When Al3GaP4 [P63mc] is calculated with DFT (PBE), the ΔH_f is -0.6 eV/atom.
When a (112̄0) slab of WC-type MoN [P6̄m2, hexagonal] (4.3 Å film) is calculated with DFT (PBEsol), the γ_surf is 2.3 J m-2.
We ran DFT (PBEsol) on the (100) surface of InAl2As3 [I-4m2] (8.2 Å film) and found that its CBM depth below vacuum is 4.2 eV.
We ran DFT (PBEsol) on a neutral O vacancy in RuO2 [P42/mnm] (24-atom cell, Ru-rich) and found that its formation energy is 2.2 eV.
When the (100) surface of YCo2Ge2 [I4/mmm] (5.9 Å film) is calculated with DFT (PBEsol), the density of electronic states g(E) within roughly 0.2 eV on either side of the Fermi level is 0.916 states/eV per atom.
When a (001) slab of Ge [P4₃2₁2, tetragonal] (8.9 Å film, hydrogen-capped) is calculated with DFT-LDA, the CBM depth below vacuum is 3.5 eV.
When a neutral missing P atom (V_P) (7-fold site) in As₃PZr₂ [Pm, monoclinic] (24-atom cell, from the pure elements) is calculated with r2SCAN meta-GGA (remark: doubtful: it includes the strain energy of another functional's geometry), the formation energy is 2.6 eV.
When the (010) surface of CdHgZnS3 [Cm] (8.1 Å film) is calculated with DFT (PBE), the computed smallest direct gap is 1.439 eV.
We ran PBE+D3(BJ) on a sheet of ZrSnS2Se2 [Pm] (1 layer) and found that its ⟨d_NN⟩ is 2.581 Å, its thickness t measured between outermost atomic centres is 3.135 Å, its lattice parameter a is 3.670 Å and its b lattice parameter is 6.578 Å.
We ran r2SCAN meta-GGA on CdMnTe₂ [P312, trigonal] (remark: not the ground state) and found that its computed VBM–CBM gap is 0.0 eV. Experimentally, CdMnTe2 (alloy, F-43m) has a band gap of 2.1 eV (293 K, optical absorption edge).
When Bi₂S₆SbY [Cm, monoclinic] is calculated with PBE+D3(BJ), the volume per atom is 25 A^3/atom.
We ran PBEsol+D3(BJ) on a (110) slab of AlAuGa [F4̄3m, cubic] (6.4 Å film) and found that its work function φ is 4.6 eV.
When BrCl₂H₂KO [Pc, monoclinic] is calculated with DFT (PBEsol), the ρ is 1.990 g/cm^3, the ⟨d_NN⟩ is 1.766 Å, the lattice parameter a is 4.262 Å, the b lattice parameter is 8.622 Å, the lattice parameter c is 9.468 Å and the conventional unit cell angle β is 94.36 degrees.
We ran GLLB-SC on Ga4N3Cl3 [Cm] (remark: doubtful) and found that its m_h* (harmonic average over directions) is 6.582 m_0.
We ran PW91 on the (010) surface of Zr3Ti2C5 [C2/m] (9.2 Å film) and found that its density of electronic states g(E) within roughly 0.2 eV on either side of the Fermi level is 0.176 states/eV per atom.
When MgPb [R-3m] is calculated with DFT (PBE), the electronic density of states at the Fermi level N(E_F) is 0.315 states/eV per atom and the average Fermi velocity is 12.02 10⁵ m/s.
When AgCl₆CsKSb [F4̄3m, cubic] is calculated with PBEsol+D3, the m_h* (harmonic average over directions) is 0.333 m_0, the arithmetic mean of the Voigt and Reuss shear moduli is 14.83 GPa, the isotropic Young's modulus in the Voigt–Reuss–Hill (VRH) scheme is 39.83 GPa, the maximum phonon frequency at Γ (simulation cell) is 303.8 cm-1, the Poisson's ratio (Voigt–Reuss–Hill average) is 0.343 and the polycrystalline longitudinal elastic wave velocity v_l is 4.145 km s⁻¹.
When Ge₂HfO₈Zr [I4̄m2, tetragonal] is calculated with MACE-MPA-0 (machine-learned potential), the c44 is 76.91 GPa, the maximum phonon frequency at Γ (simulation cell) is 850.5 cm-1, the Poisson's ratio (Voigt–Reuss–Hill average) is 0.325, the polycrystalline longitudinal elastic wave velocity v_l is 6.890 km s⁻¹, the shear sound speed (polycrystalline) is 3.506 km s⁻¹ and the elastic Debye temperature θ_D is 510.4 K.
When a (101̄0) slab of lonsdaleite (C) (8.7 Å film, hydrogen-capped) is calculated with PBE+D3(BJ), the surface energy γ relative to the bulk crystal and gas-phase H₂ is -0.466 J m-2.
We ran HSE03 on a (111) slab of cuprite Cu₂O (5.0 Å film) and found that its computed VBM–CBM gap is 1.7 eV. When bulk Cu2O (Pn-3m) is measured, the band gap is 2.0 eV (0 K).
We ran BLYP on a (110) slab of NNb [I4₁md, tetragonal] (7.1 Å film) (remark: doubtful: it includes the strain energy of another functional's geometry) and found that its γ_surf is 2.2 J m-2.
We ran r2SCAN meta-GGA on a (110) slab of tetragonal S₂Si (5.7 Å film) and found that its ionization potential (IP) is 7.0 eV.
We ran DFT-LDA on Se-site Sb (Sb_Se) in SSeTeZn₃ [P3m1, trigonal] (1 in 4) (remark: doubtful) and found that its net μ_spin per cell is 0.001 μ_B and its largest on-site spin moment is 0.000 μ_B.
We ran r2SCAN meta-GGA on a (101̄0) slab of InLaPd₂ [P6₃/mmc, hexagonal] (12.0 Å film) and found that its density of electronic states g(E) within roughly 0.2 eV on either side of the Fermi level is 0.594 states/eV per atom.
We ran HSE06 hybrid DFT on a (101̄0) slab of hexagonal CdTe (12.1 Å film) and found that its computed VBM–CBM gap is 2.0 eV. In experiments on CdTe (P63mc), the band gap is 1.47 eV (film, UV-Vis absorption).
We ran r2SCAN meta-GGA on VW3Ge2Si6 [C2/m] and found that its volume per atom is 14 A^3/atom.
When O-site F (F_O) in alpha-quartz O₂Si (5.56% F) is calculated with DFT (PBEsol), the ⟨d_NN⟩ (dopant site, 2-fold coordination) is 2.099 Å and the relative change in volume per atom is 5.494 %.
We ran DFT (PBE) on neutral As on the P site (As_P) (site 2 of 2) in Al₄AsP₂Sb [P1, triclinic] (32-atom cell) and found that its average outward displacement of the defect's nearest neighbors is 0.069 Å and its largest atomic shift in the host crystal is 0.075 Å.
We ran DFT (PBE) on a (110) slab of W (6.7 Å film) and found that its work function φ is 4.8 eV. In the lab, the (110) surface of W (Im-3m) shows a work function of 5.25 eV ((110) face, clean surface before Cs exposure).
When a 2D form of Cl₄MgZn [C2/m, monoclinic] (1 layer) is calculated with PBE0@PBE, the ionization potential (IP) is 9.4 eV.
When a (112̄0) slab of Ag₂BrCl₃Li₂ [R3m, rhombohedral] (7.6 Å film) is calculated with DFT (PBEsol), the CBM depth below vacuum is 3.6 eV.
We ran vdW-DF2 on a 2D form of MoO₃-II [P2₁/m, monoclinic] (2 layers) and found that its cleaving energy is 0.4 J m-2.